Computed values

hcp Mg (P63/mmc) was studied in MS2 (remark: without LO-TO splitting), where its highest zone-center phonon frequency equals 238 cm-1. Measurements on it find a highest zone-centre phonon of 7.23 THz (hcp, 290 K, Γ3+ mode, from force-constant fit to measured phonon data). Within OFR2, rutile zinc(II) fluoride (P4<sub>2</sub>/mnm, tetragonal) (remark: without LO-TO splitting) is found to have a highest zone-center phonon frequency of 514 cm-1. In the lab, it shows a highest zone-centre phonon of 522 cm⁻¹ (rutile, single crystal, B2g, Raman). brucite (MDH) was studied in BEEF-vdW (remark: without LO-TO splitting), where its highest zone-center phonon frequency equals 3824 cm-1. In experiments on it, the highest zone-centre phonon is 3697 cm⁻¹ (brucite, powder, FTIR). WTe2 (Pmn21) was studied in r2SCAN+D3 (remark: without LO-TO splitting), where its highest zone-center phonon frequency equals 240 cm-1. B1 cadmium monoxide was studied in rVV10 (remark: without LO-TO splitting), where its highest zone-center phonon frequency equals 239 cm-1. In experiments on it, the highest zone-centre phonon is 262 cm⁻¹ (rocksalt, infrared measurements). Within HSE06, alpha-KHF2 (I4/mcm) (remark: without LO-TO splitting) is found to have a highest zone-center phonon frequency of 1383 cm-1. As measured, KHF2 (I4/mcm) has a highest zone-centre phonon of 1450 cm⁻¹ (infrared absorption between 90 and 293 K). Within vdW-DF3-opt2, potassium triniobate (KNb<sub>3</sub>O<sub>8</sub>) (Cmcm, orthorhombic) (remark: without LO-TO splitting) is found to have a highest zone-center phonon frequency of 968 cm-1. iron thiophosphate (FePS<sub>3</sub>) (C2/m, monoclinic) was studied in MS2 (remark: without LO-TO splitting), where its highest zone-center phonon frequency equals 625 cm-1. As measured, it has a highest zone-centre phonon of 579 cm⁻¹ (single crystal, 295 K, Raman). CaWO4 (I41/a) was studied in LDA (remark: without LO-TO splitting), where its highest zone-center phonon frequency equals 917 cm-1. In the lab, CaWO4 (I41/a) shows a highest zone-centre phonon of 911 cm⁻¹ (room-temperature Raman scattering). zirconium silicon sulfide (ZrSiS) (P4/nmm, tetragonal) was studied in r2SCANh (remark: without LO-TO splitting), where its highest zone-center phonon frequency equals 344 cm-1. Experiment gives it a highest zone-centre phonon of 347 cm⁻¹ (tetragonal PbFCl-type, single crystal, 300 K, Raman spectroscopy). scheelite-type lead molybdenum oxide was studied in LAK (remark: without LO-TO splitting), where its highest zone-center phonon frequency equals 880 cm-1. In the lab, PbMoO4 (I41/a) shows a highest zone-centre phonon of 866 cm⁻¹ (powder, Raman). Within AM05, NaCl-type lanthanum monosulphide (remark: without LO-TO splitting) is found to have a highest zone-center phonon frequency of 264 cm-1. double perovskite Ba2MgWO6 (Fm-3m) was studied in BLYP (remark: without LO-TO splitting), where its highest zone-center phonon frequency equals 753 cm-1. Experimentally, it has a highest zone-centre phonon of 817 cm⁻¹ (ordered perovskite, nu1 mode of WO6 octahedron, Raman). orthorhombic palladium diselenide was studied in r2SCAN+D3 (remark: without LO-TO splitting), where its highest zone-center phonon frequency equals 269 cm-1. Experimentally, it has a highest zone-centre phonon of 271.5 cm⁻¹ (orthorhombic puckered pentagonal layered, 300 K, Raman). CsCl-type caesium bromide (Pm-3m, cubic) was studied in r2SCAN+D3 (remark: without LO-TO splitting), where its highest zone-center phonon frequency equals 74 cm-1. In experiments on it, the highest zone-centre phonon is 76.39 cm⁻¹ (measured phonon dispersion). Within r2SCAN+D3, lithium hydride (LiH) (Fm-3m, cubic) (remark: without LO-TO splitting) is found to have a highest zone-center phonon frequency of 651 cm-1. Measurements on it find a highest zone-centre phonon of 592.4 cm⁻¹.